Task: estimate the CHGNet 0.3.0 (machine-learned potential) result for cubic perovskite barium zirconium oxide.
Answer: volume per atom 15.4 Å³ per atom
When BaZrO3 (Pm-3m) is measured, the volume is 14.73 Å³/atom (diffraction).

Q: What does DFT-PBEsol give for ordered InP<sub>0.5</sub>Sb<sub>0.5</sub> (R3m, #160) (at a pressure of 1 GPa)?
A: The volume per atom is 29.1 Å³ per atom.

Q: What does DFT-PBEsol give for CdB<sub>2</sub>HfO<sub>6</sub> (R-3, #148)?
A: The volume per atom is 10.8 Å³ per atom.

Q: What does DFT-PBEsol give for Hf3N2O3 (Cmcm)?
A: The volume per atom is 13.8 Å³ per atom.

Task: estimate the DFT (r2SCAN) result for YAl<sub>4</sub>N<sub>5</sub> (yttrium aluminum nitride) (C2/m, #12).
Answer: volume per atom 9.9 Å³ per atom

Task: estimate the GFN1-xTB (tight binding) result for W7Mo (P-4m2).
Answer: volume per atom 17.8 Å³ per atom

Q: What does DFT (LDA) give for InBiS2 (P3m1) (at 6 GPa)?
A: The volume per atom is 23.6 Å³ per atom.

Q: What does DFT-PBEsol give for monoclinic dicopper tin trisulfide (-0.8% equibiaxial strain in (100))?
A: The volume per atom is 19.4 Å³ per atom.
Measurements on unstrained Cu2SnS3 (Cc) find a volume of 20.06 Å³/atom (293 K, diffraction).

Q: What does PET-MAD-S 1.6 (machine-learned potential) give for Ni2Ag3Cu2Ga (Pmmm) (at 12 GPa)?
A: The volume per atom is 12.7 Å³ per atom.

Task: estimate the DFT-PBEsol result for Mo<sub>2</sub>Co intermetallic (Fm-3m, #225) (at a pressure of 4.5 GPa).
Answer: volume per atom 14.9 Å³ per atom

Q: What does CHGNet 0.3.0+D3(BJ) (machine-learned potential) give for ordered Mg<sub>0.375</sub>Zn<sub>0.625</sub>O (Imm2, #44) (-0.75% equibiaxial strain in (010))?
A: The volume per atom is 12.5 Å³ per atom.

Q: What does DFT-PBE give for low cristobalite (silicon(IV) oxide)?
A: The volume per atom is 15.4 Å³ per atom.
As measured, SiO2 (P41212) has a volume of 14.35 Å³/atom (diffraction).

Q: What does PET-MAD-S 1.6 (machine-learned potential) give for TaSTe (F-43m, #216)?
A: The volume per atom is 24.6 Å³ per atom.

Task: estimate the DFT-PBE result for SnWO<sub>5</sub> (tin tungsten oxide) (Pm, #6) (ε_[001] = +2.4%, uniaxial).
Answer: volume per atom 14.0 Å³ per atom

Task: estimate the DFT-PBEsol result for Ir<sub>2</sub>Se<sub>3</sub> (iridium sesquiselenide) (Pbcn, #60) (+1.5% equibiaxial strain in (001)).
Answer: volume per atom 18.4 Å³ per atom

Task: estimate the PET-OMat-S (machine-learned potential) result for Ru<sub>4</sub>Ir intermetallic (P-3m1, #164).
Answer: volume per atom 13.9 Å³ per atom

Task: estimate the DFT-PBEsol result for ordered PdTe<sub>0.5</sub>Se<sub>0.5</sub> (P-6m2, #187).
Answer: volume per atom 23.3 Å³ per atom

Q: What does GFN1-xTB (tight binding) give for NbTi3O8 (C2/m) (-1% biaxial strain in the (001) plane)?
A: The volume per atom is 9.4 Å³ per atom.

Q: What does revPBE give for anatase-type tin(IV) oxide?
A: The volume per atom is 14.3 Å³ per atom.
Experiment gives SnO2 (P42/mnm) a volume of 11.92 Å³/atom (diffraction).

Q: What does SevenNet-0 (machine-learned potential) give for Mn2SSe (R-3m) (+1.5% biaxial strain in the (0001) plane)?
A: The volume per atom is 19.0 Å³ per atom.

Task: estimate the DFT-PBE result for ZnLa<sub>4</sub>HgSe<sub>8</sub> (zinc lanthanum mercury selenide) (I-4, #82) (+1% equibiaxial strain in (001)).
Answer: volume per atom 32.7 Å³ per atom

Q: What does PET-OMat-S+D3(BJ) (machine-learned potential) give for 3R-MoS2 (R3m) (at 1 GPa)?
A: The volume per atom is 17.1 Å³ per atom.
Experimentally, MoS2 (R3m) at ambient pressure has a volume of 17.61 Å³/atom (diffraction).

Q: What does GFN1-xTB (tight binding) give for Cu (copper)?
A: The volume per atom is 14.0 Å³ per atom.
Experimentally, it has a volume of 11.81 Å³/atom (diffraction).

Task: estimate the SevenNet-l3i5 (machine-learned potential) result for CoCu intermetallic (P-6m2, #187).
Answer: volume per atom 11.4 Å³ per atom